DFT results

DFT-r2SCAN run on W6MoN7 [P-6m2] finished: energy of formation = -0.20 eV/atom
DFT-PBE run on CdZnO2 [Cm], neutral O vacancy (site 4 of 6), 36-atom cell finished: mean outward shift of the defect site's first shell of neighbours = -0.054 Å, largest shift of a host atom = 0.397 Å
SevenNet-0 (machine-learned potential) run on orthorhombic ordered Sc₀.₆In₀.₄N [Immm, no. 71], Ti_{Sc} defect (site 1 of 2), 1 in 9 finished: substitution energy = 1.06 eV
DFT-PBE run on tetragonal ordered Hf₀.₅Zr₀.₅O₂ [I4̄m2, no. 119], (100) surface, 4.0 Å film finished: mean distance to the nearest neighbour = 1.985 Å, distance between the film's outermost nuclei = 2.458 Å, shortest distance between two atoms = 1.930 Å
SevenNet-0 (machine-learned potential) run on orthorhombic platinum digermanide [Pnnm, no. 58], (010) surface, 15.5 Å film finished: surface energy = 0.79 J/m2
DFT (LDA) run on w-BN [P63mc], neutral B interstitial, 48-atom cell, N-rich (remark: doubtful: it includes the strain energy of another functional's geometry) finished: defect formation energy = 15.20 eV
DFT-PBEsol run on gamma′-AlCo₃ finished: bulk modulus = 210 GPa
DFT-PBEsol run on rhombohedral ZrTaC₂ [R3̄m, no. 166], (101̄0) surface, 3.7 Å film finished: work function = 3.25 eV
DFT-PBEsol run on ordered Sn₀.₇₅Si₀.₂₅S₂, Si_{Sn}[0] defect (site 1 of 2) in a sheet, 24-atom cell finished: ionization energy = 6.59 eV
DFT-PBEsol run on monoclinic Sc₅InN₆ [P2/m, no. 10], In_{Sc}[0] defect (site 2 of 3), 24-atom cell, from the pure elements finished: defect formation energy = 4.68 eV
DFT-PBE run on orthorhombic Na₂AgAuTeSe [Pmm2, no. 25] finished: volume = 24.2 Å³/atom
optB88-vdW run on 3R-WS2 [R3m] finished: energy of formation = -1.04 eV/atom; vs experiment: WS2 (P63/mmc): formation enthalpy = -62 kcal/mol (298 K)
HSE06@PBE run on rhombohedral BiSbSTe₂ [R3m, no. 160], atomically thin sheet, 2 layers (remark: doubtful) finished: electron affinity = 4.17 eV
DFT (LDA) run on matlockite PbFCl [P4/nmm], (100) surface, 6.0 Å film finished: ionization energy = 6.30 eV
DFT-r2SCAN run on trigonal InAl₂BP₄ [P3m1, no. 156], (112̄0) surface, 9.4 Å film finished: electron affinity = 3.97 eV
PBE0@PBE run on Ta2O5 [Cmmm] finished: theoretical smallest direct gap = 5.251 eV; vs experiment: Ta2O5 (Amm2): band gap = 4.0 eV (powder, diffuse reflectance)
DFT-PBEsol run on orthorhombic barium titanate [Pmm2, no. 25], V_{Ti}[0] defect, under +1.5% of biaxial strain in the (100) plane, 30-atom cell, from the pure elements finished: defect formation energy = 14.57 eV
DFT-PBE run on monoclinic ordered GeSe₁.₅S₀.₅ [C2, no. 5] (remark: doubtful: it includes the strain energy of another functional's geometry) finished: energy of formation = -0.26 eV/atom
DFT-HSE06 run on rhombohedral bismuth telluride [R3̄m, no. 166], atomically thin sheet, 1 layer finished: theoretical band gap = 1.51 eV; vs experiment: Bi2Te3 (rhombohedral tetradymite, R-3m): band gap = 0.14 eV (film, 10 layers, 300 K, ARPES)
DFT-r2SCAN run on LiCa3MgB3N6 [R-3m] finished: hole mass (harmonic mean over directions) = 0.814 m_e, highest zone-centre vibration of the computed cell = 1791 cm⁻¹
DFT (LDA) run on orthorhombic ZrMoS₄ [Pmma, no. 51], S_{Mo}[0] defect, 24-atom cell finished: density of states within about 0.4 eV of the Fermi level = 0.492 states/eV per atom
optB88-vdW run on Cd2Zn2SSe3 [Pm], neutral S interstitial, 32-atom cell, from the pure elements (remark: doubtful: it includes the strain energy of another functional's geometry) finished: defect formation energy = 1.21 eV
DFT-PBE run on NbMoN2 [P3m1], neutral Mo-on-Nb antisite (site 2 of 2), 32-atom cell finished: density of states within about 0.4 eV of the Fermi level = 0.335 states/eV per atom
PBE+D3(BJ) run on monoclinic selenium monosulfide [C2, no. 5] (remark: doubtful) finished: volume = 23.9 Å³/atom